InAgTe₂ in I4̄2d, at 1.5 GPa | HSE (remark: without LO-TO splitting) | highest phonon wavenumber at q = 0 (without LO–TO splitting) 174 cm^-1; vs experiment: InAgTe2 (I-42d) at ambient pressure: highest zone-centre phonon = 168 cm⁻¹ (far-infrared reflectivity)
SiGe in I212121 | GGA-PBEsol (remark: without LO-TO splitting) | highest phonon wavenumber at q = 0 (without LO–TO splitting) 472 cm^-1; vs experiment: Si0.5Ge0.5 (diamond-type random alloy, Fd-3m): highest zone-centre phonon = 490 cm⁻¹ (film, 300 K, Raman scattering)
Cu₄Hg in I4/m, under uniaxial strain of +2% in the [110] direction, other dimensions fixed | GGA-PBEsol (remark: without LO-TO splitting) | highest phonon wavenumber at q = 0 (without LO–TO splitting) 194 cm^-1
SnTi₃ in Pm3̄m | r²SCAN (remark: without LO-TO splitting) | highest phonon wavenumber at q = 0 (without LO–TO splitting) 249 cm^-1
B2 AlRh in Pm3̄m, ε_biax = -2% in the (111) plane | r²SCAN (remark: without LO-TO splitting) | highest phonon wavenumber at q = 0 (without LO–TO splitting) 322 cm^-1
LiNbO3-type MgSiO₃, at 3 GPa | r²SCAN (remark: without LO-TO splitting) | highest phonon wavenumber at q = 0 (without LO–TO splitting) 873 cm^-1; vs experiment: MgSiO3 (R-3) at ambient pressure: highest zone-centre phonon = 802 cm⁻¹ (powder, 293 K, Raman spectroscopy)
HgBaAsH in P4/nmm | optB88-vdW (remark: without LO-TO splitting) | highest phonon wavenumber at q = 0 (without LO–TO splitting) 790 cm^-1
Sc₄As₃S in Cmmm | r²SCAN (remark: without LO-TO splitting) | highest phonon wavenumber at q = 0 (without LO–TO splitting) 288 cm^-1